GGA-PBEsol run on CuTe, sheet finished: lattice parameter a = 3.179 angstrom, length of lattice vector b = 3.964 angstrom, average distance from each atom to its closest neighbor = 2.576 angstrom, thickness t measured between outermost atomic centres = 3.817 angstrom, minimum first-shell coordination distance d_min of Cu = 2.576 angstrom, longest Cu–neighbour distance in the first coordination sphere = 2.692 angstrom
rev-vdW-DF2 run on SeTe₃Zr₂ in P3m1, #156 finished: lattice parameter a = 3.853 angstrom, c = 13.57 angstrom, mass density = 6.129 g/cm³, average distance from each atom to its closest neighbor = 2.850 angstrom, minimum first-shell coordination distance d_min of Zr = 2.711 angstrom, longest Zr–neighbour distance in the first coordination sphere = 2.952 angstrom
GGA-PBE run on titanium(IV) oxide-II finished: lattice parameter a = 4.583 angstrom, length of lattice vector b = 5.575 angstrom, c = 4.931 angstrom, mass density = 4.211 g/cm³, average distance from each atom to its closest neighbor = 1.880 angstrom, minimum first-shell coordination distance d_min of O = 1.880 angstrom [lab value: a = 4.531, b = 5.501, c = 4.906 Å (powder, on the paper's own axes), density 4.33 g/cm³ (columbite TiO2-II)]
PBE+D3(BJ) run on S₃SeTaW in P3m1, #156 finished: lattice parameter a = 3.260 angstrom, c = 12.18 angstrom, mass density = 8.003 g/cm³, average distance from each atom to its closest neighbor = 2.458 angstrom
GGA-PBE run on TiTaRuCo intermetallic in P4mm, #99 finished: lattice parameter a = 3.080 angstrom, c = 6.178 angstrom, mass density = 11.02 g/cm³, average distance from each atom to its closest neighbor = 2.645 angstrom, minimum first-shell coordination distance d_min of Ta = 2.674 angstrom, longest Ta–neighbour distance in the first coordination sphere = 3.174 angstrom
GGA-PBE run on magnesium zinc sulfide (Mg₆ZnS₇) in R3̄m, #166, -1.5% biaxial strain in the (0001) plane finished: lattice parameter a = 3.632 angstrom, c = 63.67 angstrom, mass density = 2.984 g/cm³, average distance from each atom to its closest neighbor = 2.583 angstrom, minimum first-shell coordination distance d_min of S = 2.552 angstrom, longest S–neighbour distance in the first coordination sphere = 2.602 angstrom
r²SCAN run on cubic potassium chlorostannate, +1% uniaxial strain along [111] finished: lattice parameter a = 10.02 angstrom, mass density = 2.707 g/cm³, average distance from each atom to its closest neighbor = 2.683 angstrom, minimum first-shell coordination distance d_min of Sn = 2.442 angstrom, longest Sn–neighbour distance in the first coordination sphere = 2.442 angstrom, mean strain normal to the load axis = -0.217 % [lab value: unstrained K2SnCl6 (Fm-3m): a = 9.988 Å, density 2.7 g/cm³ (specific gravity)]
GGA-PBEsol run on strontium zirconium tin oxide (Sr₂ZrSnO₆) in I4/m, #87, +0.8% uniaxial strain along [001] finished: lattice parameter a = 5.707 angstrom, c = 8.324 angstrom, mass density = 5.894 g/cm³, average distance from each atom to its closest neighbor = 2.173 angstrom, minimum first-shell coordination distance d_min of Sn = 2.058 angstrom, longest Sn–neighbour distance in the first coordination sphere = 2.076 angstrom
GGA-PBEsol run on AgCu₂Sn intermetallic in F4̄3m, #216 finished: lattice parameter a = 6.288 angstrom, mass density = 9.451 g/cm³, average distance from each atom to its closest neighbor = 2.723 angstrom, minimum first-shell coordination distance d_min of Sn = 2.723 angstrom, longest Sn–neighbour distance in the first coordination sphere = 2.723 angstrom
GGA-PBEsol run on In2GaAs3 in Imm2 finished: lattice parameter a = 4.194 angstrom, length of lattice vector b = 12.60 angstrom, c = 5.957 angstrom, mass density = 5.529 g/cm³, average distance from each atom to its closest neighbor = 2.514 angstrom
GGA-PBE run on GdPt₂AgZn₂ intermetallic in Imm2, #44 finished: lattice parameter a = 5.261 angstrom, length of lattice vector b = 5.565 angstrom, c = 7.228 angstrom, mass density = 12.34 g/cm³, average distance from each atom to its closest neighbor = 2.720 angstrom, minimum first-shell coordination distance d_min of Zn = 2.610 angstrom
r²SCAN run on hafnium niobium molybdenum nitride (HfNb₂Mo₃N₆) in P3m1, #156, -3% uniaxial strain along [1-100] finished: lattice parameter a = 2.854 angstrom, c = 17.34 angstrom, mass density = 9.790 g/cm³, average distance from each atom to its closest neighbor = 2.186 angstrom, minimum first-shell coordination distance d_min of Mo = 2.164 angstrom, longest Mo–neighbour distance in the first coordination sphere = 2.193 angstrom
GGA-PBEsol run on GaAlAs2 in P3m1, -0.75% biaxial strain in the (0001) plane finished: lattice parameter a = 3.981 angstrom, c = 19.87 angstrom, mass density = 4.504 g/cm³, average distance from each atom to its closest neighbor = 2.448 angstrom, minimum first-shell coordination distance d_min of As = 2.444 angstrom, longest As–neighbour distance in the first coordination sphere = 2.470 angstrom
GGA-PBE run on Li₃Ni₂O₆Sb in C2/m, #12, C2/m order with 67% unlike pairs finished: lattice parameter a = 5.228 angstrom, length of lattice vector b = 9.056 angstrom, c = 5.178 angstrom, mass density = 5.118 g/cm³, average distance from each atom to its closest neighbor = 2.066 angstrom [lab value: Li3Ni2O6Sb (C2/m): a = 5.183, b = 8.968, c = 5.158 Å (powder, X-ray diffraction, on the paper's own axes)]
GGA-PBEsol run on strontium zirconium titanium oxide (Sr₂ZrTiO₆) in P4/mmm, #123, at 6 GPa finished: lattice parameter a = 3.992 angstrom, c = 7.917 angstrom, mass density = 5.402 g/cm³, average distance from each atom to its closest neighbor = 2.113 angstrom, minimum first-shell coordination distance d_min of Ti = 1.890 angstrom, longest Ti–neighbour distance in the first coordination sphere = 1.996 angstrom
r²SCAN run on titanium ruthenium niobium oxide (TiRu₂NbO₈) in Cmmm, #65 finished: lattice parameter a = 6.585 angstrom, length of lattice vector b = 6.598 angstrom, c = 6.021 angstrom, mass density = 5.978 g/cm³, average distance from each atom to its closest neighbor = 1.974 angstrom